Crystal  Symmetry  Case  Theory  Remark  Result  measured
CsNaTeBr4Cl2  C2  -  HSE06  -  density 3.057 g/cm³; mean distance to the nearest neighbour 2.755 Å; lattice constant a 7.233 Å; lattice constant b 12.91 Å; lattice constant c 7.850 Å; β of the conventional cell 92.78 °  -
CaTe  F-43m  at 1.5 GPa  HISS  -  calculated band gap 4.07 eV  CaTe (Fm-3m) at ambient pressure: optical gap 4.1 eV
TiGeO4  I-4m2  +1.2% biaxial strain in the (001) plane  rev-vdW-DF2  -  calculated band gap 2.41 eV  -
rhombohedral ordered CaS$_{0.5}$Se$_{0.5}$  #166  under uniaxial strain of -0.75% in the [0001] direction  HSE06  -  calculated smallest direct gap 4.018 eV  -
monoclinic Ga2 Hg1 S2 Se2  #5  -  r2SCAN  -  volume 24.5 Å³/atom  -
MoTiSiGe3  C2  -  PBEsol  -  bulk modulus 156 GPa  -
tetragonal C1 Hf3 N3 V1  #107  -  PET-OMat-S (machine-learned potential)  not the ground state; without LO-TO splitting  highest zone-center phonon frequency 630 cm-1  -
γ-TiCu  -  (110) in-plane biaxial strain of -3%  r2SCAN-L  -  volume 13.7 Å³/atom  unstrained TiCu (P4/nmm): volume 14.22 Å³/atom (diffraction)
tetragonal Ba2 O1 Te1  #123  -  r2SCAN  -  volume 34.9 Å³/atom  Ba2 O1 Te1 (P4/nmm): volume 31.49 Å³/atom (200 K, diffraction)
tetragonal B1 Ga4 Sb5  #119  -  r2SCAN  -  volume 26.5 Å³/atom  -
rhombohedral Au1 Sb1 Sn2  #160  -  PET-OMAD-S (machine-learned potential)  -  elastic constant C44 23.10 GPa; Poisson's ratio (Hill average) 0.390; longitudinal speed of sound in a polycrystal 2.992 km/s; transverse speed of sound in a polycrystal 1.270 km/s; elastic Debye temperature 144.8 K  -
tetragonal Co4 Hf6 Mo1 W1  #139  -  BEEF-vdW  -  bulk modulus 163 GPa  -
rhombohedral ordered Ge$_{0.625}$Si$_{0.375}$  #160  under uniaxial strain of +1.2% in the [11-20] direction  GFN1-xTB (tight binding)  -  energy relative to the unstrained cell 1.043 meV/atom; uniaxial stress, positive in tension 1.175 GPa  -
orthorhombic Li1 N1 O1 Ti1  #59  -  SCAN+rVV10  doubtful: the cell isn't fully relaxed  formation energy -2.37 eV/atom  -
tetragonal Al1 Rh1  #123  in the unit cell of AgAl  HSE06  -  calculated band gap 0.00 eV  -
BaScAgTe2Se  Cmcm  -  r2SCAN  -  volume 29.0 Å³/atom  -
monoclinic Bi6 Ca1 In3 Sr2  #12  [001], [010] shear strain component = +4.5%  r2SCAN  -  lowest optical phonon at the zone centre (negative if imaginary) 14.93 cm⁻¹  -
hexagonal Ag2 Ti1  #191  -  OFR2  -  density of states within about 0.2 eV of the Fermi level 0.844 states/eV per atom; mean Fermi velocity 3.806 10⁵ m/s  -
trigonal Cd1 O6 Se1 Sn1  #149  -  B1WC  -  calculated band gap 2.65 eV  -
tetragonal Ag1 Cu6 Pt1  #123  -  EAM (force field)  -  lowest optical phonon at the zone centre (negative if imaginary) 78.60 cm⁻¹  -
cubic Al1 Hf1 Li1 Pt1  #216  -  HLE17  -  mean electron effective mass 2.31 m_e  -
Cs2TeF4Cl2  I4/mmm  -  r2SCAN  doubtful  mean electron effective mass 1.86 m_e  -
trigonal Ag2 Mg2 P4 Sr3  #164  -  OFR2  -  formation energy -0.93 eV/atom  -
KMg4P3  R-3m  -  PBEsol  -  calculated smallest direct gap 1.317 eV  -
PbCd₃TeSSe₂  Cm  cell parameters taken from PbZn₃TeSSe₂  PBEsol  without LO-TO splitting  highest zone-center phonon frequency 299 cm-1  -
rock-salt HfC  Fm-3m  -  PBEsol  -  density of states within about 0.4 eV of the Fermi level 0.145 states/eV per atom  -
WSSe  R3m  at 4 GPa  HSE06+D3(BJ)  -  calculated band gap 1.23 eV  WSSe (R3m): optical gap 1.84 eV (film, 1 layer, photoluminescence band centre)
VO  P4/nmm  -  MS-PBEl  -  volume 9.0 Å³/atom  VO (Fm-3m): volume 8.74 Å³/atom (diffraction)
Mo2RhCu  Pmmm  on the lattice of Mo2RhPt  PBEsol  -  mean distance to the nearest neighbour 2.696 Å; mean distance from the Cu site to its 12 nearest neighbours 2.740 Å  -
hexagonal Cd1 Y1 Zn4  #191  -  r2SCAN  -  resistivity times mean free path, ρλ (along c) 12.18 10⁻¹⁶ Ω m²  -
cubic As1 Li1 Ru1 Zr1  #216  -  PBEsol  -  hole mass (harmonic mean over directions) 0.639 m_e; shear modulus (Hill average) 64.80 GPa; Young's modulus (Hill average) 170.4 GPa; elastic constant C11 208.9 GPa; elastic constant C12 125.9 GPa  -
NbB2  R-3m  -  r2SCAN+rVV10  -  density of states within about 0.2 eV of the Fermi level 0.486 states/eV per atom; mean Fermi velocity 4.999 10⁵ m/s  -